Simulation summary

Zn2PI in P3m1 by MACE-MPA-0+D3(BJ) (machine-learned potential) => bulk modulus 39 GPa
HfTaVC3 in P3m1 by PET-OMat-S (machine-learned potential) => bulk modulus 267 GPa
AlIn2As3 in P3m1, on the lattice of In2GaAs3 by SevenNet-0 (machine-learned potential) => bulk modulus 48 GPa
GaAlAs2 in P3m1 by MACE-MPA-0 (machine-learned potential) => bulk modulus 75 GPa
AgLaOTe in P3m1 by SevenNet-l3i5+D3(BJ) (machine-learned potential) => bulk modulus 60 GPa
Mo by r2SCAN+rVV10 => bulk modulus 280 GPa; vs observed: bulk modulus = 272.5 GPa (bcc)
Al4In2Sb3As3 in Cm by MACE-MPA-0 (machine-learned potential) => bulk modulus 54 GPa
Pd3Nb2S8 in Pbam by PET-OMat-S (machine-learned potential) => bulk modulus 25 GPa
InGe in F-43m by MACE-MPA-0 (machine-learned potential) => bulk modulus 31 GPa
RhAl3 in Pm-3m by DFT-PBE => bulk modulus 138 GPa
ordered InP0.25As0.75 in Amm2 by DFT-PBEsol => bulk modulus 58 GPa
L12 FePd3 in Pm-3m by revPBE => bulk modulus 165 GPa; vs observed: bulk modulus = 188 GPa (atomically ordered cubic (Cu3Au type), single crystal, high-pressure single-crystal neutron diffraction)
B3NP2 in Imm2 by PET-OMAD-S (machine-learned potential) => bulk modulus 202 GPa
BaPbO2 in P4/mmm by MACE-MPA-0 (machine-learned potential) => bulk modulus 77 GPa
r-BN by r2SCAN+rVV10 => bulk modulus 146 GPa; vs observed: bulk modulus = 33.4 GPa (rhombohedral, energy-dispersive XRD)
TaYO4 in Cmmm by SevenNet-l3i5 (machine-learned potential) => bulk modulus 172 GPa
AgAlCl4 in P-42c by DFT-PBE => bulk modulus 8 GPa
Co2Ni2Ag in R-3m by EAM (force field) => bulk modulus 144 GPa
Ca6As2Cl3Br3 in P4mm by PET-OMAD-S (machine-learned potential) => bulk modulus 39 GPa
AlLuSe3 in C2/m by MACE-MPA-0 (machine-learned potential) => bulk modulus 48 GPa
AlGa2In3As6 in C222 by DFT (r2SCAN) => bulk modulus 65 GPa
ordered In0.6Al0.4P0.4As0.6 in R3m by MACE-MPA-0 (machine-learned potential) => bulk modulus 66 GPa
ordered Sn0.125Si0.375Ge0.5 in P-43m by DFT-PBEsol => bulk modulus 73 GPa
Zr2TiN3 in C2/m by PET-MAD-S 1.6 (machine-learned potential) => bulk modulus 218 GPa
ordered ZnSe0.4Te0.6 in Cm by MACE-MPA-0+D3(BJ) (machine-learned potential) => bulk modulus 55 GPa
ordered RuGe0.75Si0.25 in R3 by DFT-PBE => bulk modulus 182 GPa
TaP in Fm-3m by DFT-PBEsol => bulk modulus 200 GPa; vs observed: TaP (I41md): bulk modulus = 225 GPa (synchrotron XRD in a diamond anvil cell)
ordered Hg0.5Zn0.5S0.5Se0.5 in Pmm2 by DFT-PBE => bulk modulus 54 GPa
ordered RbSr0.5Ba0.5Br3 in P2_1/c by SevenNet-0 (machine-learned potential) => bulk modulus 14 GPa
Ag by DFT (r2SCAN) => bulk modulus 105 GPa; vs observed: bulk modulus = 104 GPa (single crystal, 300 K, ultrasonic pulse-echo)
NbHf3N4 in R-3m by PET-OMAD-S (machine-learned potential) => bulk modulus 253 GPa
GaRu2P in P2_1 by MACE-MPA-0 (machine-learned potential) => bulk modulus 166 GPa